DFT results

compound, space group, case, theory, remark, result, experimental value
Ti4AgGa7Al4, "Pmmm, orthorhombic", -, r²SCAN, -, density 5.97 g/cm³; energy above competing phases 28 meV/atom; cohesive energy 3.88 eV/atom; states at Fermi level 0.34 per eV per atom, -
Sr5Bi3O12, "P-1, triclinic", -, r²SCAN, -, elongation of the equilibrium shape 1.06; flatness of the equilibrium shape 1.05; share of the equilibrium shape on its main form of face 16 %; mean surface energy of the equilibrium shape 0.90 J/m²; formation energy of a 5 nm particle -2.035 eV per atom, -
Cs16Cd8OTe15, "Pmn21, orthorhombic", -, r2SCAN+rVV10, -, energy of formation -1.09 eV per atom, -
Co2ScAl3O8, P21, -, r2SCAN+U, -, density 4.39 g/cm³; energy above competing phases 73 meV/atom, -
W3Te4, R-3, (10-11) surface, r2SCAN+rVV10, -, surface energy 0.46 J/m², -
BiO2, "Pna21, orthorhombic", -, HSE06 with spin-orbit coupling, -, band gap with spin-orbit coupling in HSE06 2.22 eV; spin splitting at the valence edge in HSE06 0.000 meV; linear coefficient of the valence edge's spin splitting in HSE06 0.03 eV Å; share of Rashba's pattern in the valence edge's spins in HSE06 0.00 %; spin splitting at the conduction edge in HSE06 0.000 meV; valley splitting of the valence edge in HSE06 0.000 meV, "BiO2 (monoclinic, C2/c): optical gap = 2.0 eV (powder, UV-Vis diffuse reflectance)"
TaVC2, "I41/amd, tetragonal", -, r²SCAN, -, bulk modulus 296 GPa, -
LaIr3B, P-6m2, -, PBEsol, -, net moment 0.00 μB per atom, -
V2O5, "I4/m, tetragonal", -, HSE06, -, calculated band gap 3.64 eV, V2O5 (orthorhombic layered (Pmmn)): optical gap = 2.24 eV (optical transmission)
Ni15O16, R-3m, (10-14) surface, RPBE, -, adsorption energy of H by RPBE -0.68 eV, -
Ni2PtCu2Al5, P3m1, -, r²SCAN, -, energy of formation -0.55 eV per atom, -
ScW4N6, "P-31m, trigonal", neutral N vacancy (V_{N}), r²SCAN, -, change of the net moment by a vacancy 1.12 μB, -
MgIn2O4, Imma, "(110) surface, slab: large", the study of adsorption in HSE06 (starting from r2SCAN's structures), at this coverage, adsorption energy of H by HSE06 0.09 eV, -
NiCrO4, "Cmcm, orthorhombic", "(112) facet, on: cation", r²SCAN, -, adsorption energy of H2O on a metal or metalloid ion -1.27 eV; adsorption energy of NH3 on a metal or metalloid ion -1.61 eV; adsorption energy of H2O on a metal or metalloid ion less that of NH3 0.34 eV, -
KCdF3, "Pnma, orthorhombic", -, r2SCAN+rVV10, -, shear modulus 21 GPa; Young's modulus 56 GPa, -
Sr3HgIn8I32, "C2/m, monoclinic", -, optB86b-vdW, -, volume 43.9 Å³ per atom, -
defect chalcopyrite HgGa2S4, I-4, -, r²SCAN, -, electronic permittivity by r2SCAN 6.06, -
LiBiO2(OH)2, P1, -, r2SCAN+D4, -, energy of formation -1.25 eV per atom, -
La17ScZn17GeSi18, Pm, -, r²SCAN, -, density 5.65 g/cm³; energy above competing phases 21 meV/atom; cohesive energy 4.11 eV/atom; states at Fermi level 0.55 per eV per atom, -
Ta49As6Se17, "P1, triclinic", -, r2SCAN+rVV10, -, volume 18.5 Å³ per atom, -
monoclinic SrNb2O6, -, -, r²SCAN, -, volume 13.3 Å³ per atom, volume = 13.18 Å³/atom (diffraction)
Bi3InS6, "Ia-3, cubic", -, HSE06, -, calculated band gap 2.01 eV, -
ScCuSb, P-6m2, (10-14) surface, r²SCAN, perhaps lowered by a distortion, surface energy 1.09 J/m², -
Li2IrO3, "C2/c, monoclinic", -, r²SCAN, -, bulk modulus 138 GPa, "Li2IrO3 (C2/m): bulk modulus = 106 GPa (single crystal, synchrotron single-crystal XRD to 3.8 GPa)"